| compound | space group | case | method | result | lab value |
|---|---|---|---|---|---|
| CaSn₄Se₅ | R3̄m | - | r2SCAN+rVV10 | magnetic moment 0.00 μ_B/atom | - |
| LaYGa₂O₆ | Pmn2₁ | - | r2SCAN | magnetic moment 0.00 μ_B/atom | - |
| HgCdAsBr | Pmc2₁ | - | r2SCAN+rVV10 | splitting between the lowest and next conduction bands at the conduction band minimum 0.61 eV; minimum VB1–VB2 splitting over states near the VBM 0.36 eV; smallest principal effective mass of holes 0.19 m_0; mh* along the heaviest direction 4.33 m_0; energy separation between the VBM and the opposite-spin valence band edge 0.00 eV; separation ΔE between the top valence band and the next lower band at the hole band edge 0.61 eV | - |
| RbBaSnNbO₆ | P6₃mc | - | DD-r2SCANH with spin-orbit coupling | computed band gap 5.39 eV | - |
| Hf₂Co₃InSn | R3m | - | r2SCAN | magnetic moment 0.00 μ_B/atom | - |
| CsTlGe₂Te₄ | P2₁/c | - | r2SCAN+rVV10 | density 5.43 g/cc; energy above the convex hull of competing phases 22 meV atom⁻¹; E_coh 3.06 eV/atom | - |
| B₅CN₄ | C2/m | - | r2SCAN | mean atomic volume 9.2 A^3/atom | - |
| Ag₂MgSiO₄ | I4̄ | - | r2SCAN | G-modulus 19 GPa; elastic modulus (E) 54 GPa | - |
| Ba2AuP | I41/amd | - | r2SCAN+rVV10 | density 5.80 g/cc; energy above the convex hull of competing phases 121 meV atom⁻¹; E_coh 3.91 eV/atom | - |
| Fe₂O(PO₄) | C2/c | - | r2SCAN+U | maximum on-site magnetic moment 3.93 μB; saturation magnetic polarisation Js 0.00 T; min(E_non-FM) − EFM -58 meV per magnetic atom | Fe2O(PO4) (Pnma): ordered moment = 4.22 μB (for Fe, the larger of two iron sites, at 12.1 K) |
| CaDyTiNbO₄N₂ | Pc | - | r2SCAN, of the electrons alone, at long wavelengths | refractive index 2.669; birefringence 0.526 | - |
| Th2CF2 | P-3m1 | spin-orbit: if heavy | the Boltzmann equation for a metal (on r2SCAN's electron-phonon coupling, with PBEsol's spin-orbit correction) | r2SCAN electron-phonon resistivity at room temperature, SOC-corrected where applicable 42.07 μΩ-cm; phonon-limited resistivity at room temperature along the most conductive direction (r2SCAN, with any spin-orbit correction) 28.88 μΩ-cm; maximum-to-minimum directional resistivity ratio from r2SCAN with any spin-orbit coupling correction 16.80; electronic mean free path ℓ at room temperature from r²SCAN, with any spin–orbit coupling correction included 5.8 nm; r2SCAN Drude scattering time τ of electrons at room temperature, including any SOC correction 10.3 fs; ρ(300 K) for 8 nm × 8 nm wire (r2SCAN, SOC-corrected where applicable) 42.3 μΩ-cm | - |
| SrPtBi | F4̄3m | - | r2SCAN, for the best-conducting or the mean polarisation | energy ħω_pl of the lowest plasma resonance (highest-conductivity or mean polarisation) 1.08 eV | - |
| Na₁₂Sr₂Ca(CN₂)₉ | P3̄m1 | - | r2SCAN | density 2.50 g/cc; energy above the convex hull of competing phases -6 meV atom⁻¹; E_coh 4.84 eV/atom | - |
| SnSb4As3 | Pm | - | r2SCAN | G-modulus 21 GPa; elastic modulus (E) 52 GPa | - |
| K4SnO4 | P-1 | - | r2SCAN | bulk modulus K 38 GPa | - |
| Sc₂Hg₂O | Fd3̄m | - | PBEsol | E_form -1.44 eV/atom | - |
| PbTi₃O₇ | I4̄m2 | - | HSE06, on the structure from r2SCANh | optical dielectric constant ε∞ calculated with HSE06 6.09 | - |
| GaAlSb2 | I-42d | - | HSE06 | computed band gap 1.43 eV | - |
| Ce3MnC3 | Cmcm | - | r2SCAN | magnetic moment 0.00 μ_B/atom | - |
| Cu₅Te₄ | P4mm | - | r2SCAN, from the Fermi surface | average unscreened plasma frequency 3.87 eV | - |
| Sn4Si2Se3S5 | P1 | - | r2SCAN+rVV10 | density 4.33 g/cc; energy above the convex hull of competing phases 37 meV atom⁻¹; E_coh 3.92 eV/atom | - |
| Sr8Be2GeSi5B4O28 | P-4 | - | HSE06, on the structure from r2SCAN | optical dielectric constant ε∞ calculated with HSE06 2.85 | - |
| Ge3SiO8 | P21/c | - | r2SCAN | energy above the convex hull of competing phases 50 meV atom⁻¹ | - |